First-principles data

At the HISS level, a (100) film of FeSb2O6 (about 9 Å thick, with Se for the outermost O) (remark: doubtful: the run may have ended in a false, metastable or unconverged electronic or spin state) shows a net moment of 0.39 μB/atom. At the LDA level, Ni<sub>3</sub>Sn [I4/mmm] shows a density of states within about 0.4 eV of the Fermi level of 0.987 states/eV per atom. According to LDA, Mg2C3 [Pnnm] has a bulk modulus of 96 GPa. When Mg2C3 (C2/m) is measured, the bulk modulus is 103 GPa (powder, X-ray diffraction in a diamond anvil cell). According to HISS+SOC, MgHfTiAg [Cmm2] has a volume of 19.4 Å³/atom. According to PBEsol, a (001)-oriented CrAl<sub>8</sub> surface [I4/mmm] (5.9 Å film) has a work function of 4.48 eV. According to PBEsol, In<sub>3</sub>Al<sub>2</sub>B<sub>3</sub>P<sub>8</sub> [P222] has a volume of 18.3 Å³/atom. According to BEEF-vdW, a neutral Si self-interstitial in ScNi<sub>2</sub>Si [P6<sub>3</sub>/mmc] (32-atom cell) has a density of states within about 0.4 eV of the Fermi level of 0.533 states/eV per atom. At the rMS-RPBEl level, a (10-10)-oriented La<sub>6</sub>AlSb<sub>2</sub> surface [P-62m] (14.7 Å film) shows a density of states within about 0.2 eV of the Fermi level of 1.486 states/eV per atom. At the r2SCAN level, the neutral Sn vacancy (site 2 of 3) in La<sub>2</sub>Pd<sub>3</sub>InSn<sub>4</sub> [P-4m2] (30-atom cell, from the pure elements) shows a defect formation energy of 1.79 eV. At the PBEsol level, a neutral V vacancy in VS [P-6m2] (36-atom cell) shows a density of states within about 0.4 eV of the Fermi level of 0.653 states/eV per atom. At the PBEsol level, a (10-11)-oriented Pt<sub>7</sub>Ag<sub>6</sub> surface [R-3m] (9.0 Å film) shows a surface energy of 1.44 J/m2. At the r2SCAN+rVV10 level, Mg<sub>3</sub>SSe<sub>2</sub> [Cc] shows a mean electron mass of 0.23 m_e. According to HLE17, In<sub>2</sub>Sb<sub>4</sub>Te<sub>9</sub> [Cm] has a mean electron mass of 0.25 m_e. According to HSE06, substitutional Tl on the Cd site in wurtz-stannite Ag<sub>2</sub>CdSiS<sub>4</sub> (1 in 4) has a computed widest gap near the Fermi level of 1.116 eV, a computed gap between filled and empty levels of 0.582 eV, a net spin moment of the cell of 1 μB and a largest spin moment on one atom of 0.208 μB. Experimentally, undoped Ag2CdSiS4 (Pmn21) has a band gap of 2.56 eV (powder, diffuse reflectance). According to r2SCAN, NaAgBi<sub>2</sub>W<sub>4</sub>O<sub>16</sub> [Cm] (remark: doubtful: two programs disagree under PBEsol) has a hole mass (harmonic mean over directions) of 3.382 m_e. At the r2SCAN level, a sheet of Pt3Se4Te2 shows a computed widest gap near the Fermi level of 1.213 eV and a computed gap between filled and empty levels of 1.213 eV. According to r2SCAN+SOC, substitutional Y on the La site in LaNiGa<sub>3</sub> [I4mm] (1 in 5) has a density of states within about 0.4 eV of the Fermi level of 0.452 states/eV per atom. According to PET-MAD-S 1.6 (machine-learned potential), a (100)-oriented WTaAs<sub>3</sub> surface [C2/m] (11.0 Å film) has a surface energy of 0.75 J/m2. At the PBEsol level, ZrTi<sub>2</sub>PtSi<sub>4</sub> [Pm] shows a density of states within about 0.4 eV of the Fermi level of 0.584 states/eV per atom. According to PBEsol, a (010) film of Nb2C (about 8 Å thick, with Ti for the outermost Nb) has a density of states within about 0.2 eV of the Fermi level of 0.741 states/eV per atom. At the r2SCAN-L level, MgZr4Cu [P4/mmm] shows a density of states within about 0.4 eV of the Fermi level of 0.849 states/eV per atom. At the WC level, the (10-10) surface of Sc2C [P-3m1] (8.5 Å film) (remark: doubtful: it includes the strain energy of another functional's geometry) shows a surface energy of 1.65 J/m2. According to rev-vdW-DF2, NbTeS [Cm] has a density of states within about 0.4 eV of the Fermi level of 0.825 states/eV per atom. According to r2SCAN+SOC, the (100) surface of LaAu2Zn2 [I4/mmm] (6.1 Å film) has a density of states within about 0.2 eV of the Fermi level of 0.605 states/eV per atom.